Relaxed structures from a DFT study of Nb on La's site in La2O3 (Ia-3)

They can include metastable forms and reference structures, such as a clean host or a free molecule. Learned potentials proposed many of the starting structures, and made any amorphous part.

A periodic cell (La31NbO48, charge +1, atomic moments summing to 0.8 μB), relaxed in r2SCAN with forces of up to 0.18 eV/Å left:
80
Lattice="0 0 -11.3787 0 11.3787 0 11.3787 0 0" pbc="T T T"
La 2.806 3.17 -11.357
La 5.676 5.679 -11.376
La 8.547 8.231 -11.362
La 5.68 0 -11.349
La 0.065 0.061 -11.335
La 2.879 8.912 -11.329
O 7.261 4.232 -10.214
O 1.597 7.191 -10.201
O 9.875 9.948 -10.211
O 3.756 1.292 -9.938
O 10.211 1.607 -9.907
O 1.145 4.125 -9.928
O 6.816 7.316 -9.912
O 4.51 9.919 -9.855
O 7.124 1.171 -9.793
O 4.21 4.479 -9.786
O 9.919 6.892 -9.773
O 1.701 10.368 -9.591
La 0.056 8.568 -8.852
La 5.657 2.814 -8.826
La 8.876 -0.001 -8.537
La 2.515 5.691 -8.536
La 8.203 5.69 -8.536
Nb 3.185 11.372 -8.543
La 0.059 2.811 -8.219
La 5.657 8.57 -8.243
O 1.703 0.997 -7.471
O 9.922 4.487 -7.304
O 4.211 6.901 -7.288
O 7.127 10.211 -7.281
O 4.532 1.483 -7.201
O 6.82 4.068 -7.165
O 10.205 9.771 -7.166
O 1.142 7.253 -7.146
O 3.782 10.092 -7.117
O 9.876 1.433 -6.862
O 1.6 4.187 -6.874
O 7.257 7.152 -6.863
La 5.677 0 -5.724
La 2.884 2.465 -5.745
La 8.547 3.153 -5.711
La 5.681 5.701 -5.699
La 11.371 5.664 -5.694
La 2.807 8.212 -5.719
La 8.526 8.851 -5.69
La 0.067 11.314 -5.742
O 7.252 1.431 -4.578
O 4.098 4.213 -4.551
O 9.801 7.149 -4.526
O 1.609 9.894 -4.495
O 1.174 1.56 -4.297
O 10.201 4.09 -4.237
O 4.511 7.299 -4.242
O 6.844 9.796 -4.221
O 4.231 1.133 -4.139
O 7.147 4.516 -4.127
O 1.468 6.854 -4.131
O 9.947 10.23 -4.136
La 5.676 2.841 -3.197
La 11.377 8.53 -3.159
La 8.847 5.692 -2.852
La 8.208 0.001 -2.846
La 3.172 5.687 -2.848
La 2.522 11.377 -2.844
La 0.004 2.843 -2.543
La 5.678 8.536 -2.501
O 9.951 1.146 -1.558
O 1.466 4.522 -1.566
O 7.15 6.864 -1.566
O 6.843 1.585 -1.471
O 4.513 4.082 -1.456
O 10.2 7.286 -1.458
O 4.235 10.241 -1.549
O 1.173 9.808 -1.395
O 1.607 1.484 -1.195
O 9.8 4.228 -1.176
O 4.096 7.168 -1.145
O 7.244 9.952 -1.112
La 8.529 2.526 -0.003
La 11.37 5.713 0

A periodic cell (La31NbO48, charge +2), relaxed in r2SCAN with forces of up to 0.23 eV/Å left:
80
Lattice="0 0 -11.3787 0 11.3787 0 11.3787 0 0" pbc="T T T"
La 5.695 0.005 -11.362
La 2.805 3.188 -11.374
La 8.55 8.236 -11.371
La 2.908 8.909 -11.343
O 7.253 4.232 -10.213
O 1.595 7.228 -10.19
O 9.903 9.952 -10.205
O 3.819 1.243 -9.907
O 10.22 1.611 -9.918
O 1.148 4.142 -9.933
O 6.829 7.314 -9.915
O 4.529 9.915 -9.867
O 7.13 1.182 -9.797
O 4.207 4.473 -9.79
O 9.926 6.898 -9.763
O 1.779 10.448 -9.526
La 5.671 2.829 -8.839
La 0.026 8.544 -8.84
Nb 3.142 0.035 -8.519
La 8.878 0.011 -8.543
La 2.521 5.704 -8.538
La 8.198 5.694 -8.542
La 5.677 8.562 -8.256
La 0.018 2.86 -8.238
O 1.756 0.968 -7.548
O 4.458 1.423 -7.264
O 9.921 4.498 -7.312
O 4.213 6.919 -7.287
O 7.13 10.215 -7.283
O 6.808 4.062 -7.163
O 10.216 9.788 -7.16
O 3.809 10.142 -7.193
O 1.144 7.258 -7.142
O 9.898 1.444 -6.87
O 1.593 4.176 -6.888
O 7.267 7.151 -6.866
La 5.696 0.008 -5.719
La 2.895 2.498 -5.728
La 8.543 3.163 -5.711
La 5.689 5.712 -5.699
La 11.372 5.67 -5.691
La 2.803 8.208 -5.712
La 8.528 8.848 -5.694
La 0.026 11.316 -5.692
O 7.252 1.435 -4.592
O 4.093 4.215 -4.558
O 9.814 7.16 -4.521
O 1.615 9.908 -4.509
O 1.187 1.582 -4.317
O 4.238 1.153 -4.159
O 10.202 4.1 -4.239
O 4.506 7.307 -4.249
O 6.843 9.811 -4.236
O 7.149 4.523 -4.129
O 1.476 6.87 -4.139
O 9.951 10.246 -4.134
La 5.686 2.854 -3.19
La 0.006 8.541 -3.151
La 2.536 0.007 -2.848
La 8.207 0.01 -2.849
La 3.176 5.701 -2.849
La 8.845 5.703 -2.849
La 0.009 2.863 -2.548
La 5.686 8.542 -2.516
O 9.957 1.154 -1.57
O 1.478 4.531 -1.563
O 7.148 6.873 -1.566
O 4.241 10.246 -1.56
O 6.855 1.593 -1.478
O 4.508 4.092 -1.458
O 10.207 7.299 -1.458
O 1.185 9.822 -1.386
O 1.613 1.491 -1.193
O 9.812 4.238 -1.178
O 4.096 7.184 -1.146
O 7.259 9.957 -1.124
La 0.033 0.078 -0.003
La 8.529 2.542 -0.006
La 5.683 5.684 -0.001
La 11.376 5.728 -0.009

A periodic cell (La63NbO96, charge +2), relaxed in r2SCAN:
160
Lattice="-11.3787 -11.3787 0 -11.3787 0 -11.3787 0 -11.3787 -11.3787" pbc="T T T"
O -12.853 -12.825 -21.582
O -15.89 -15.497 -21.29
O -18.537 -18.301 -21.171
La -14.548 -17.076 -19.909
La -13.868 -11.379 -19.913
La -17.057 -14.226 -19.582
La -11.345 -8.538 -19.61
O -9.612 -10.443 -18.924
O -18.282 -21.368 -18.653
O -18.524 -15.919 -18.658
O -15.577 -12.541 -18.651
O -15.956 -18.708 -18.527
O -12.516 -12.98 -18.532
O -21.155 -18.6 -18.257
O -15.475 -15.625 -18.219
O -12.854 -9.932 -18.244
La -14.224 -19.598 -17.067
La -22.74 -17.082 -17.069
La -17.069 -17.07 -17.062
La -19.906 -14.554 -17.069
La -14.216 -13.904 -17.065
La -17.055 -11.381 -17.072
La -11.338 -11.439 -17.084
La -8.477 -8.909 -17.118
O -15.521 -21.327 -15.956
O -18.666 -18.568 -15.938
O -12.955 -15.606 -15.897
O -9.763 -12.85 -15.91
O -15.459 -9.915 -15.909
O -10.19 -9.794 -15.703
O -12.544 -18.663 -15.598
O -18.224 -15.49 -15.598
O -15.884 -12.964 -15.589
O -12.538 -7.275 -15.619
O -15.611 -18.246 -15.479
O -21.289 -15.916 -15.485
O -9.898 -15.902 -15.507
O -12.798 -12.512 -15.513
O -7.142 -10.232 -15.538
La -17.068 -19.918 -14.556
La -11.367 -14.228 -14.547
La -19.58 -17.066 -14.225
La -13.904 -17.067 -14.221
La -14.543 -11.366 -14.222
La -8.847 -11.381 -14.226
La -3.167 -11.389 -14.224
La -13.886 -5.691 -14.222
La -11.372 -19.907 -13.898
La -17.07 -14.213 -13.891
La -5.684 -14.228 -13.887
La -11.371 -8.53 -13.918
O -15.609 -15.886 -12.968
O -7.14 -12.53 -12.97
O -12.837 -10.207 -12.971
O -9.912 -6.842 -12.965
O -12.802 -21.622 -12.932
O -9.897 -18.238 -12.938
O -18.523 -12.522 -12.91
O -4.51 -9.795 -12.858
O -6.848 -7.266 -12.851
O -12.54 -15.472 -12.845
O -10.207 -12.954 -12.849
O -15.925 -9.795 -12.827
O -12.539 -4.102 -12.828
O -21.574 -12.961 -12.743
O -9.787 -9.905 -12.574
O -12.957 -18.529 -12.546
O -18.665 -15.566 -12.509
O -7.258 -15.615 -12.539
O -15.518 -12.809 -12.492
O -4.08 -12.842 -12.538
O -12.944 -7.15 -12.534
La -11.341 -22.691 -11.361
La -8.571 -19.582 -11.366
La -17.069 -17.066 -11.388
La -11.387 -17.053 -11.38
La -14.22 -14.539 -11.376
La -8.523 -13.893 -11.378
La -17.057 -11.376 -11.367
La -11.368 -11.372 -11.382
La -5.68 -11.379 -11.374
La -14.218 -8.854 -11.377
La -2.845 -8.854 -11.381
La -8.532 -8.202 -11.379
La -17.057 -5.704 -11.373
La -11.364 -5.677 -11.381
La -14.204 -3.165 -11.366
La -19.862 -13.849 -11.331
O -9.787 -15.608 -10.217
O -12.959 -12.832 -10.222
O -7.264 -9.912 -10.226
O -15.497 -7.171 -10.197
O -4.101 -7.134 -10.226
O -9.779 -4.159 -10.19
O -10.234 -18.646 -9.929
O -15.955 -15.43 -9.919
O -6.835 -12.965 -9.916
O -18.941 -10.122 -9.909
O -12.551 -9.797 -9.912
O -1.143 -9.774 -9.914
O -10.214 -7.253 -9.914
O -12.855 -15.893 -9.803
O -18.284 -12.772 -9.797
O -9.909 -12.54 -9.8
O -15.643 -10.21 -9.792
O -4.204 -10.216 -9.792
O -7.148 -6.837 -9.793
O -12.817 -4.507 -9.756
O -9.613 -0.939 -9.522
La -11.375 -14.222 -8.864
La -5.686 -8.532 -8.866
La -17.079 -8.557 -8.828
La -11.347 -2.845 -8.835
La -8.853 -17.07 -8.538
Nb -19.572 -11.38 -8.534
La -13.896 -11.381 -8.534
La -8.194 -11.379 -8.535
La -8.857 -5.693 -8.534
La -3.172 -5.682 -8.535
La -11.375 -8.541 -8.203
La -5.699 -2.824 -8.244
O -15.642 -12.551 -7.275
O -9.911 -10.224 -7.269
O -12.855 -6.868 -7.265
O -1.436 -6.874 -7.315
O -7.161 -4.458 -7.28
O -10.207 -15.507 -7.156
O -12.548 -12.962 -7.155
O -6.834 -9.794 -7.152
O -4.512 -7.266 -7.156
O -7.562 -1.261 -7.161
O -10.234 -4.117 -7.139
O -9.788 -7.153 -6.851
O -4.121 -4.212 -6.868
O -7.26 -12.846 -6.846
O -12.963 -9.927 -6.846
La -14.215 -13.906 -5.692
La -17.056 -11.386 -5.702
La -11.373 -11.384 -5.686
La -8.525 -8.868 -5.693
La -2.824 -8.214 -5.701
La -11.388 -5.709 -5.685
La -5.684 -5.681 -5.697
La -8.572 -3.181 -5.703
O -9.789 -12.853 -4.499
O -7.263 -7.143 -4.527
O -1.563 -4.23 -4.532
O -10.21 -9.801 -4.219
O -6.858 -4.076 -4.249
O -4.545 -1.587 -4.242
O -12.838 -12.551 -4.094
O -7.14 -10.226 -4.099
O -4.215 -6.841 -4.125
La -11.368 -14.228 -3.152
La -5.682 -8.527 -3.181
La -8.85 -11.378 -2.847
La -8.193 -5.689 -2.843
O -4.214 -4.536 -1.567
O -6.86 -7.306 -1.441
O -9.763 -9.908 -1.162

A periodic cell (La63NbO96), relaxed in r2SCAN:
160
Lattice="-11.3787 -11.3787 0 -11.3787 0 -11.3787 0 -11.3787 -11.3787" pbc="T T T"
O -12.837 -12.821 -21.586
O -15.882 -15.497 -21.296
O -18.539 -18.279 -21.168
Nb -19.945 -22.158 -20.128
La -14.546 -17.08 -19.922
La -13.879 -11.373 -19.928
La -17.064 -14.232 -19.597
La -11.348 -8.532 -19.648
O -18.567 -21.326 -18.818
O -18.526 -15.911 -18.666
O -15.589 -12.555 -18.674
O -9.87 -10.333 -18.732
O -15.972 -18.739 -18.54
O -12.525 -12.979 -18.543
O -21.175 -18.556 -18.235
O -15.479 -15.641 -18.24
O -12.927 -9.934 -18.248
La -14.226 -19.6 -17.068
La -17.079 -17.079 -17.082
La -19.907 -14.554 -17.07
La -14.225 -13.911 -17.085
La -11.385 -11.421 -17.066
La -8.549 -8.87 -17.076
O -15.474 -21.289 -15.906
O -18.667 -18.554 -15.944
O -12.972 -15.608 -15.918
O -9.809 -12.856 -15.901
O -15.473 -9.927 -15.923
O -10.221 -9.79 -15.653
O -12.558 -18.649 -15.614
O -18.216 -15.498 -15.621
O -15.899 -12.978 -15.626
O -7.159 -10.2 -15.558
O -12.525 -7.267 -15.598
O -15.62 -18.228 -15.498
O -21.286 -15.9 -15.481
O -12.836 -12.542 -15.514
O -9.934 -15.952 -15.447
La -17.068 -19.923 -14.57
La -11.38 -14.236 -14.556
La -8.849 -11.391 -14.252
La -19.579 -17.068 -14.232
La -13.917 -17.058 -14.228
La -14.544 -11.379 -14.238
La -3.161 -11.376 -14.23
La -13.882 -5.687 -14.215
La -11.381 -19.891 -13.918
La -17.059 -14.224 -13.912
La -5.671 -14.233 -13.907
La -11.37 -8.524 -13.896
O -15.626 -15.908 -12.961
O -18.508 -12.519 -12.995
O -7.136 -12.537 -12.996
O -12.828 -10.211 -12.983
O -9.912 -6.833 -12.96
O -12.811 -21.584 -12.949
O -9.922 -18.242 -12.937
O -12.576 -15.453 -12.854
O -10.207 -12.962 -12.859
O -4.535 -9.801 -12.858
O -6.85 -7.272 -12.854
O -21.58 -12.923 -12.774
O -15.886 -9.813 -12.842
O -12.529 -4.091 -12.818
O -12.976 -18.512 -12.559
O -18.677 -15.59 -12.563
O -15.46 -12.845 -12.567
O -9.777 -9.916 -12.576
O -7.252 -15.614 -12.525
O -4.078 -12.843 -12.524
O -12.943 -7.139 -12.517
La -11.327 -22.652 -11.373
La -11.39 -17.024 -11.403
La -14.244 -14.555 -11.356
La -19.809 -13.864 -11.364
La -8.52 -13.892 -11.394
La -17.025 -11.458 -11.357
La -11.365 -11.38 -11.398
La -5.684 -11.381 -11.388
La -14.214 -8.869 -11.39
La -2.862 -8.846 -11.397
La -8.528 -8.204 -11.387
La -17.067 -5.706 -11.387
La -11.356 -5.665 -11.374
La -5.697 -5.67 -11.357
La -14.196 -3.154 -11.363
La -8.623 -19.595 -11.321
O -9.775 -15.578 -10.226
O -12.952 -12.834 -10.23
O -18.76 -10.077 -10.17
O -7.272 -9.92 -10.234
O -15.5 -7.175 -10.209
O -4.123 -7.167 -10.228
O -9.774 -4.141 -10.195
O -17.948 -13.23 -10.133
O -10.29 -18.534 -9.923
O -15.857 -15.558 -9.894
O -6.836 -12.971 -9.927
O -12.527 -9.79 -9.933
O -1.203 -9.759 -9.928
O -10.222 -7.257 -9.927
O -12.828 -15.891 -9.792
O -9.905 -12.528 -9.815
O -15.609 -10.206 -9.79
O -4.226 -10.235 -9.803
O -7.163 -6.86 -9.803
O -12.806 -4.494 -9.741
O -9.587 -0.801 -9.611
La -11.367 -14.216 -8.873
La -17.072 -8.555 -8.885
La -5.685 -8.538 -8.87
La -11.328 -2.825 -8.841
La -8.87 -17.062 -8.541
La -13.871 -11.38 -8.538
La -8.197 -11.382 -8.546
La -8.863 -5.693 -8.527
La -3.164 -5.698 -8.531
La -11.373 -8.538 -8.213
La -5.707 -2.835 -8.176
O -15.56 -12.521 -7.292
O -9.909 -10.226 -7.289
O -12.86 -6.865 -7.285
O -1.443 -6.854 -7.269
O -7.162 -4.604 -7.271
O -10.206 -15.489 -7.157
O -12.516 -12.961 -7.155
O -6.843 -9.805 -7.166
O -10.248 -4.118 -7.161
O -4.512 -7.303 -7.149
O -7.266 -12.851 -6.86
O -12.947 -9.915 -6.85
O -9.802 -7.16 -6.852
O -4.08 -4.242 -6.828
O -6.987 -1.737 -6.481
La -11.38 -17.067 -5.694
La -14.207 -13.896 -5.692
La -11.366 -11.379 -5.691
La -5.681 -11.382 -5.704
La -8.523 -8.866 -5.7
La -2.821 -8.216 -5.696
La -11.389 -5.696 -5.694
La -5.676 -5.706 -5.683
La -8.511 -3.21 -5.66
La -5.7 -0.055 -5.741
O -9.782 -12.846 -4.516
O -7.265 -7.18 -4.518
O -1.565 -4.217 -4.507
O -10.213 -9.784 -4.246
O -6.83 -4.176 -4.176
O -4.496 -1.565 -4.222
O -12.816 -12.536 -4.095
O -7.141 -10.23 -4.127
O -4.206 -6.867 -4.089
La -5.683 -8.55 -3.164
La -11.358 -14.209 -3.146
La -8.848 -11.368 -2.853
La -8.194 -5.724 -2.825
O -4.205 -4.527 -1.565
O -6.849 -7.31 -1.433
O -9.784 -9.883 -1.215

A periodic cell (La63NbO96, charge -2, atomic moments summing to 1 μB), relaxed in r2SCAN:
160
Lattice="-11.3787 -11.3787 0 -11.3787 0 -11.3787 0 -11.3787 -11.3787" pbc="T T T"
La -22.649 -22.63 -22.699
O -12.861 -12.815 -21.587
O -18.548 -18.221 -21.272
O -15.881 -15.482 -21.317
Nb -19.973 -22.147 -20.171
La -14.539 -17.082 -19.935
La -13.886 -11.376 -19.931
La -11.318 -8.568 -19.663
La -17.065 -14.232 -19.609
O -18.476 -21.439 -18.795
O -18.549 -15.831 -18.693
O -15.596 -12.55 -18.675
O -9.879 -10.412 -18.72
O -15.841 -18.732 -18.58
O -12.54 -12.989 -18.545
O -15.498 -15.645 -18.272
O -21.278 -18.563 -18.188
O -12.938 -9.942 -18.244
La -17.163 -17.171 -17.173
La -8.48 -8.836 -17.187
La -14.219 -19.601 -17.078
La -19.913 -14.551 -17.081
La -14.242 -13.928 -17.098
La -11.378 -11.411 -17.068
O -15.463 -21.295 -15.912
O -12.973 -15.613 -15.933
O -9.806 -12.865 -15.902
O -15.474 -9.931 -15.928
O -18.695 -18.567 -15.848
O -10.226 -9.796 -15.653
O -12.551 -18.637 -15.622
O -18.249 -15.51 -15.638
O -15.912 -12.978 -15.636
O -7.146 -10.211 -15.572
O -12.547 -7.271 -15.597
O -15.632 -18.253 -15.522
O -9.934 -15.951 -15.451
O -21.306 -15.892 -15.48
O -12.848 -12.558 -15.509
La -17.079 -19.926 -14.575
La -11.387 -14.236 -14.562
La -13.937 -17.065 -14.253
La -8.849 -11.371 -14.282
La -19.59 -17.067 -14.234
La -14.55 -11.387 -14.238
La -3.159 -11.372 -14.236
La -13.89 -5.687 -14.218
La -11.386 -19.892 -13.921
La -17.076 -14.238 -13.929
La -5.674 -14.225 -13.924
La -11.37 -8.533 -13.915
O -12.822 -21.563 -12.962
O -15.632 -15.918 -12.968
O -18.507 -12.521 -13.009
O -7.143 -12.531 -13.006
O -12.833 -10.217 -12.988
O -9.923 -6.843 -12.958
O -9.929 -18.238 -12.94
O -12.586 -15.454 -12.868
O -10.216 -12.963 -12.865
O -4.539 -9.805 -12.859
O -21.573 -12.919 -12.8
O -15.889 -9.815 -12.849
O -6.844 -7.278 -12.83
O -12.525 -4.095 -12.827
O -12.99 -18.504 -12.571
O -18.67 -15.591 -12.563
O -7.262 -15.605 -12.552
O -15.457 -12.858 -12.581
O -9.779 -9.917 -12.578
O -4.088 -12.837 -12.529
O -12.956 -7.142 -12.519
La -11.379 -17.024 -11.402
La -14.247 -14.561 -11.368
La -8.528 -13.901 -11.401
La -19.825 -13.845 -11.353
La -11.375 -11.384 -11.411
La -5.689 -11.382 -11.401
La -14.247 -8.864 -11.373
La -2.858 -8.85 -11.406
La -8.532 -8.202 -11.395
La -11.366 -5.667 -11.376
La -5.707 -5.664 -11.363
La -14.193 -3.147 -11.37
La -8.636 -19.619 -11.298
La -17.026 -11.448 -11.339
O -9.773 -15.579 -10.236
O -12.956 -12.838 -10.242
O -18.75 -10.107 -10.222
O -7.28 -9.918 -10.242
O -15.507 -7.155 -10.231
O -4.129 -7.169 -10.234
O -9.769 -4.165 -10.214
O -17.941 -13.241 -10.131
O -10.318 -18.53 -9.924
O -15.855 -15.561 -9.9
O -6.845 -12.964 -9.941
O -12.527 -9.789 -9.94
O -1.239 -9.756 -9.925
O -10.222 -7.263 -9.928
O -12.831 -15.891 -9.798
O -9.909 -12.527 -9.821
O -15.614 -10.209 -9.776
O -4.243 -10.24 -9.806
O -7.168 -6.857 -9.802
O -12.798 -4.485 -9.766
O -9.673 -0.912 -9.677
La -11.353 -14.235 -8.879
La -5.689 -8.536 -8.882
La -11.302 -2.785 -8.861
La -17.179 -8.504 -8.816
La -13.881 -11.378 -8.551
La -8.199 -11.382 -8.556
La -8.833 -17.137 -8.489
La -8.865 -5.686 -8.537
La -3.164 -5.707 -8.54
La -11.372 -8.54 -8.22
La -5.703 -2.843 -8.181
O -15.549 -12.542 -7.307
O -9.905 -10.226 -7.302
O -12.82 -6.855 -7.298
O -1.475 -6.855 -7.272
O -7.16 -4.613 -7.279
O -10.216 -15.5 -7.155
O -12.508 -12.968 -7.163
O -6.843 -9.799 -7.178
O -4.525 -7.308 -7.157
O -10.237 -4.112 -7.168
O -7.274 -12.826 -6.862
O -12.939 -9.921 -6.863
O -9.793 -7.159 -6.859
O -4.076 -4.252 -6.833
O -6.968 -1.768 -6.472
La -17.086 -11.416 -5.777
La -14.211 -13.893 -5.696
La -11.367 -11.382 -5.702
La -5.68 -11.381 -5.713
La -8.526 -8.868 -5.71
La -2.821 -8.219 -5.709
La -11.384 -5.69 -5.705
La -5.676 -5.707 -5.688
La -0.024 -5.69 -5.703
La -8.51 -3.212 -5.664
O -9.789 -12.84 -4.529
O -7.27 -7.182 -4.536
O -1.588 -4.208 -4.498
O -10.222 -9.777 -4.267
O -6.831 -4.185 -4.186
O -4.481 -1.578 -4.223
O -12.816 -12.526 -4.109
O -7.145 -10.229 -4.142
O -4.215 -6.868 -4.095
La -5.69 -8.553 -3.171
La -11.362 -14.201 -3.149
La -8.851 -11.369 -2.859
La -8.195 -5.733 -2.827
O -4.202 -4.507 -1.596
O -6.845 -7.308 -1.475
O -9.783 -9.877 -1.262
La -5.688 -5.71 -0.03

A periodic cell (La63NbO96, charge -1, atomic moments summing to 0.7 μB), relaxed in r2SCAN:
160
Lattice="-11.3787 -11.3787 0 -11.3787 0 -11.3787 0 -11.3787 -11.3787" pbc="T T T"
La -22.642 -22.628 -22.683
O -12.862 -12.815 -21.575
O -15.886 -15.489 -21.294
O -18.541 -18.253 -21.171
Nb -19.983 -22.141 -20.163
La -14.547 -17.079 -19.929
La -13.889 -11.374 -19.925
La -11.314 -8.564 -19.655
La -17.068 -14.235 -19.594
O -18.484 -21.274 -18.751
O -18.531 -15.912 -18.662
O -15.6 -12.556 -18.672
O -9.874 -10.402 -18.698
O -15.958 -18.72 -18.541
O -12.536 -12.982 -18.534
O -21.183 -18.545 -18.218
O -15.484 -15.638 -18.24
O -12.929 -9.94 -18.236
La -14.229 -19.595 -17.069
La -17.081 -17.082 -17.081
La -11.392 -17.067 -17.074
La -19.913 -14.557 -17.069
La -14.232 -13.909 -17.085
La -11.385 -11.422 -17.061
La -8.537 -8.882 -17.105
O -15.471 -21.284 -15.905
O -18.662 -18.554 -15.942
O -12.975 -15.607 -15.921
O -9.807 -12.866 -15.888
O -15.474 -9.93 -15.922
O -12.56 -18.645 -15.617
O -18.221 -15.497 -15.619
O -15.91 -12.976 -15.623
O -10.222 -9.798 -15.64
O -12.529 -7.269 -15.595
O -15.621 -18.227 -15.496
O -21.292 -15.898 -15.478
O -12.844 -12.556 -15.5
O -7.158 -10.207 -15.545
O -9.935 -15.957 -15.444
La -17.074 -19.926 -14.571
La -11.382 -14.239 -14.552
La -8.852 -11.387 -14.252
La -19.583 -17.07 -14.233
La -13.919 -17.058 -14.229
La -14.549 -11.384 -14.234
La -3.156 -11.371 -14.224
La -13.885 -5.684 -14.212
La -11.383 -19.897 -13.914
La -17.073 -14.223 -13.902
La -5.669 -14.23 -13.909
La -11.371 -8.527 -13.897
O -12.819 -21.563 -12.952
O -15.63 -15.911 -12.958
O -18.509 -12.514 -12.995
O -7.142 -12.541 -12.992
O -12.831 -10.214 -12.981
O -9.915 -6.838 -12.959
O -9.927 -18.238 -12.927
O -12.582 -15.451 -12.854
O -10.212 -12.964 -12.853
O -4.544 -9.804 -12.857
O -6.853 -7.276 -12.851
O -21.573 -12.919 -12.792
O -15.886 -9.815 -12.841
O -12.528 -4.091 -12.819
O -12.983 -18.505 -12.559
O -18.68 -15.598 -12.566
O -15.456 -12.852 -12.569
O -9.781 -9.917 -12.568
O -7.259 -15.614 -12.526
O -4.085 -12.84 -12.523
O -12.948 -7.142 -12.52
La -11.393 -17.026 -11.402
La -14.249 -14.558 -11.355
La -8.522 -13.894 -11.393
La -11.371 -11.38 -11.398
La -5.686 -11.383 -11.392
La -14.223 -8.866 -11.385
La -2.858 -8.851 -11.398
La -8.534 -8.203 -11.386
La -17.071 -5.711 -11.384
La -11.364 -5.664 -11.369
La -5.706 -5.664 -11.355
La -14.191 -3.146 -11.358
La -8.636 -19.618 -11.288
La -19.832 -13.851 -11.341
La -17.03 -11.461 -11.346
O -9.78 -15.574 -10.223
O -12.956 -12.834 -10.231
O -18.735 -10.102 -10.187
O -7.278 -9.92 -10.235
O -15.495 -7.167 -10.217
O -4.131 -7.168 -10.227
O -9.775 -4.168 -10.203
O -17.933 -13.253 -10.138
O -10.31 -18.52 -9.917
O -15.854 -15.564 -9.89
O -6.841 -12.971 -9.924
O -12.527 -9.789 -9.932
O -1.234 -9.749 -9.91
O -10.226 -7.263 -9.924
O -12.832 -15.887 -9.789
O -9.909 -12.526 -9.813
O -15.606 -10.206 -9.783
O -4.242 -10.238 -9.802
O -7.168 -6.86 -9.802
O -12.81 -4.496 -9.756
O -9.676 -0.923 -9.662
La -11.37 -14.217 -8.871
La -17.103 -8.565 -8.867
La -5.688 -8.537 -8.872
La -11.305 -2.789 -8.851
La -8.877 -17.069 -8.536
La -13.875 -11.378 -8.538
La -8.2 -11.382 -8.547
La -8.868 -5.691 -8.526
La -3.162 -5.706 -8.53
La -11.376 -8.538 -8.212
La -5.709 -2.84 -8.174
O -15.559 -12.526 -7.298
O -9.911 -10.226 -7.293
O -12.857 -6.862 -7.287
O -1.447 -6.854 -7.264
O -7.161 -4.61 -7.267
O -10.214 -15.485 -7.155
O -12.519 -12.962 -7.156
O -6.847 -9.805 -7.167
O -10.239 -4.114 -7.157
O -4.516 -7.308 -7.148
O -7.272 -12.85 -6.859
O -12.95 -9.913 -6.85
O -9.807 -7.16 -6.849
O -4.08 -4.248 -6.824
O -6.988 -1.737 -6.483
La -17.089 -11.41 -5.765
La -14.215 -13.893 -5.688
La -11.37 -11.381 -5.692
La -5.681 -11.381 -5.703
La -8.527 -8.866 -5.699
La -2.815 -8.219 -5.7
La -5.676 -5.71 -5.679
La -0.009 -5.694 -5.696
La -8.508 -3.211 -5.656
O -9.788 -12.848 -4.528
O -7.269 -7.183 -4.516
O -1.573 -4.214 -4.503
O -10.22 -9.783 -4.259
O -6.829 -4.183 -4.173
O -4.491 -1.569 -4.218
O -12.819 -12.532 -4.1
O -7.142 -10.228 -4.132
O -4.208 -6.868 -4.086
La -5.686 -8.551 -3.16
La -11.36 -14.2 -3.141
La -8.853 -11.371 -2.854
La -8.197 -5.734 -2.814
O -4.207 -4.523 -1.569
O -6.843 -7.313 -1.434
O -9.773 -9.874 -1.249
